{"formula": "wurtzite cadmium selenide", "case": "-1% biaxial strain in the (0001) plane", "xc": "GGA-PBEsol", "strain normal to the (0001) plane [%]": 0.922}
{"formula": "zinc-blende boron phosphide", "sg": "No. 216", "xc": "GW (G0W0@PBE)", "calculated band gap [eV]": 1.92, "experiment": "band gap = 2.0 eV (adamantine, 300 K)"}
{"formula": "Nb3CN", "sg": "No. 160", "case": "on the lattice of Zr3CN", "xc": "GGA-PBEsol", "calculated band gap [eV]": 0.00}
{"formula": "Ti-Ru-Ag-Al compound TiRuAgAl", "sg": "No. 119", "xc": "RPBE", "volume [Å³ per atom]": 15.7}
{"formula": "tetragonal germania", "case": "at 12 GPa", "xc": "LDA", "calculated band gap [eV]": 2.10, "experiment": "GeO2 (rutile, P42/mnm) at ambient pressure: band gap = 4.68 eV"}
{"formula": "ordered In0.5Al0.5N", "sg": "No. 156", "xc": "GGA-PBE", "electron effective mass [electron masses]": 0.14}
{"formula": "delafossite LaCuO2", "xc": "r²SCAN", "volume [Å³ per atom]": 18.1, "experiment": "volume = 18.10 Å³/atom (diffraction)"}
{"formula": "layered hexagonal MgMoN2", "case": "+1% biaxial strain in the (0001) plane", "xc": "GGA-PBEsol", "lowest optical phonon at the zone centre (negative if imaginary) [cm⁻¹]": 119.8, "mean lattice thermal conductivity at 300 K [W/(m K)]": 47.19, "lattice thermal conductivity across the c axis at 300 K [W/(m K)]": 58.02, "lattice thermal conductivity along the c axis at 300 K [W/(m K)]": 25.53, "mean lattice thermal conductivity at 300 K with a single isotope of each element [W/(m K)]": 56.73}
{"formula": "VNbCN", "sg": "P3m1", "xc": "GGA-PBEsol", "density of states within about 0.2 eV of the Fermi level [states/eV per atom]": 0.509, "mean Fermi velocity [10⁵ m/s]": 3.685, "shear modulus (Hill average) [GPa]": 158.3, "Young's modulus (Hill average) [GPa]": 408.0, "elastic constant C11 [GPa]": 580.3, "elastic constant C12 [GPa]": 193.1}
{"formula": "scandium yttrium nitride Sc3YN", "sg": "No. 221", "xc": "LDA", "formation energy [eV per atom]": -0.83}
{"formula": "rock-salt CaSe", "sg": "Fm-3m", "case": "at 2 GPa", "xc": "MS2", "electron effective mass [electron masses]": 0.39}
{"formula": "AlB2-type molybdenum diboride", "xc": "GGA-PBEsol", "remark": "without LO-TO splitting", "highest zone-center phonon [cm⁻¹]": 848}